Simulation summary

Compound	Space group	System	Functional	Result	experiment
ordered CdSe0.5Te0.5	R3m	in the Hg2SeTe lattice	HSE03	theoretical electronic band gap 0.9 eV	-
titanium	P6/mmm	-	GFN1-xTB (tight binding)	atomic volume 18 Å^3/atom	Ti (P63/mmc): volume 17.66 Å³/atom (diffraction)